Task: estimate the HSE06 result for SrBiFeZrO6 [R3] (remark: not the ground state).
Answer: C44 62.41 GPa, maximum site-projected spin moment 4.194 Bohr magnetons, polycrystalline Poisson's ratio ν (Hill average) 0.274, longitudinal wave velocity of the polycrystalline aggregate 5.577 km/s, polycrystalline shear wave velocity 3.110 km/s and ΘD (elastic) 435.3 K

Q: What does HSE06 give for TiMo2SnS8 [P2/m] (at 4 GPa)?
A: The computed band gap is 0.00 eV.

Q: What does r2SCAN give for intermetallic MoCu3Co2 [P-6m2]?
A: The mean density of states in a window of roughly ±0.2 eV centred on EF is 0.599 states/eV per atom, the spin polarization around the Fermi energy is -26.26 % and the maximum site-projected spin moment is 1.949 Bohr magnetons.

Q: What does PBEsol give for GdCu2Ge2 (gadolinium copper germanide) [I4/mmm]?
A: The computed band gap is 0.00 eV.

Task: estimate the BEEF-vdW result for intermetallic NbFe2Co8 [C2/m].
Answer: computed band gap 0.00 eV

Q: What does r2SCAN give for SrRu2O6 (strontium ruthenium oxide) [P-31m]?
A: The computed band gap is 0.00 eV.
In the lab, SrRu2O6 (P-31m) shows a band gap of 0.4 eV (single crystal, 10 K, Ru L3 RIXS).

Q: What does PBEsol give for AlC4O2F2 [P-1]?
A: The E_form is -0.91 eV per atom.

Task: estimate the r2SCAN-L result for V2CrRuN4 (vanadium chromium ruthenium nitride) [P3m1] (-3.6% [1-100] uniaxial strain).
Answer: mean density of states in a window of roughly ±0.2 eV centred on EF 0.612 states/eV per atom

Q: What does r2SCAN+D3(BJ) give for C4H12Si [Pnma]?
A: The me* is 0.58 m_0.

Task: estimate the r2SCAN+D3(BJ) result for stibnite antimony trisulfide [Pnma] (-0.75% [001] uniaxial strain).
Answer: hole conductivity effective mass (directional harmonic mean) 0.729 m_0, energy difference ΔE with respect to the unstrained lattice 0.200 meV atom⁻¹ and uniaxial stress (+ tensile, − compressive) -0.299 GPa

Task: estimate the PBEsol result for Ga4AlPN6 [R3] (on the lattice of Ga4AlBN6).
Answer: me* 0.69 m_0

Q: What does PBEsol give for InVO4 [Cmcm]?
A: The arithmetic mean of the Voigt and Reuss shear moduli is 42.01 GPa, the Hill-averaged Young's modulus is 107.7 GPa, the polycrystalline Poisson's ratio ν (Hill average) is 0.281, the longitudinal wave velocity of the polycrystalline aggregate is 5.429 km/s and the polycrystalline shear wave velocity is 2.994 km/s.

Task: estimate the HSE06 result for CsNaOsO4 (cesium sodium osmium oxide) [I-4] (+1% [001] uniaxial strain).
Answer: average Poisson strain -0.339 %

Task: estimate the PET-OMat-S (machine-learned potential) result for Ba3AsClBr2 [P4/mmm] (remark: without LO-TO splitting).
Answer: ω_max(Γ) 119 cm^-1

Q: What does r2SCAN+D3(BJ) give for C18H8B2N4O4 [P-1] (at p = 2 GPa)?
A: The maximum distance from H to its first-shell neighbors is 1.081 Å and the relative change in volume ΔV/V0 is -10.95 %.

Q: What does r2SCAN+SOC give for intermetallic Ru4ZnGa5 [P4/mmm]?
A: The E_form is -0.27 eV per atom.

Task: estimate the PET-OMat-S (machine-learned potential) result for intermetallic Mn4Fe2InGa [Pmmm].
Answer: arithmetic mean of the Voigt and Reuss shear moduli 57.31 GPa, Hill-averaged Young's modulus 127.3 GPa, polycrystalline Poisson's ratio ν (Hill average) 0.111, longitudinal wave velocity of the polycrystalline aggregate 4.005 km/s, polycrystalline shear wave velocity 2.649 km/s and ΘD (elastic) 366.0 K

Task: estimate the PET-OMat-S+D3(BJ) (machine-learned potential) result for NbSeSH [R3m] (-3% [11-20] uniaxial strain).
Answer: mean atomic volume 15.3 Å3/atom

Task: estimate the LDA result for ordered Hf0.5Zr0.5O2 [Cmmm] (sheared by +2.25% between the [100] and [001] axes).
Answer: computed band gap 3.55 eV

Task: estimate the PET-OMat-S (machine-learned potential) result for intermetallic TaAgGa2 [P4/mmm].
Answer: K0 126 GPa

Q: What does MS1 give for Ti3Cr2C2N3 [I4mm]?
A: The mean density of states in a window of roughly ±0.2 eV centred on EF is 0.228 states/eV per atom, the spin polarization around the Fermi energy is 7.44 % and the maximum site-projected spin moment is 2.659 Bohr magnetons.

Task: estimate the PBEsol result for Er2CuO4 (erbium copper oxide) [I4/mmm].
Answer: mean density of states in a window of roughly ±0.2 eV centred on EF 0.698 states/eV per atom, spin polarization around the Fermi energy -86.65 % and maximum site-projected spin moment 2.851 Bohr magnetons

Q: What does PBEsol give for intermetallic ScMn2Al4 [I4/mmm] (with the lattice vectors of ScMn2Ga4)?
A: The K0 is 128 GPa.

Q: What does HSE06 give for HfCo6Ge6 (hafnium cobalt germanide) [P6/mmm] (remark: doubtful: it includes the strain energy of another functional's geometry)?
A: The E_form is -0.06 eV per atom.

Q: What does PET-OMat-S (machine-learned potential) give for intermetallic Cs2PtBi2 [Cmcm]?
A: The arithmetic mean of the Voigt and Reuss shear moduli is 5.96 GPa, the Hill-averaged Young's modulus is 15.64 GPa, the polycrystalline Poisson's ratio ν (Hill average) is 0.311, the longitudinal wave velocity of the polycrystalline aggregate is 1.804 km/s, the polycrystalline shear wave velocity is 0.945 km/s and the ΘD (elastic) is 89.33 K.

Q: What does r2SCAN+D3(BJ) give for NbSnPtSe6 (niobium tin platinum selenide) [R3] (at p = 1 GPa)?
A: The mean atomic volume is 23.5 Å3/atom.

Q: What does PBEsol+SOC give for Sr2ZrRuO6 (strontium zirconium ruthenium oxide) [Fm-3m]?
A: The mean density of states in a window of roughly ±0.2 eV centred on EF is 0.267 states/eV per atom, the maximum site-projected spin moment is 1.392 Bohr magnetons and the maximum absolute site-resolved orbital moment m_orb is 0.048 Bohr magnetons.

Task: estimate the MACE-MPA-0 (machine-learned potential) result for Zr2Pd7 [C2/m].
Answer: arithmetic mean of the Voigt and Reuss shear moduli 46.57 GPa, Hill-averaged Young's modulus 127.4 GPa, polycrystalline Poisson's ratio ν (Hill average) 0.367, longitudinal wave velocity of the polycrystalline aggregate 4.703 km/s, polycrystalline shear wave velocity 2.152 km/s and ΘD (elastic) 280.8 K

Q: What does HSE06 give for Ca2Ag2Bi2Se3S3 [Pm] (on the lattice of Sr2Ag2Bi2Se3S3)?
A: The computed band gap is 1.62 eV.

Task: estimate the optPBE-vdW result for RhPd [I41/amd].
Answer: mean atomic volume 14.8 Å3/atom

Q: What does AM05 give for Sr2Sn3O8 [C2/m]?
A: The E_form is -2.21 eV per atom.

Q: What does HSE06 give for Y2NBi [P4/nmm] (+4.5% shear strain between [100] and [001])?
A: The computed band gap is 0.00 eV.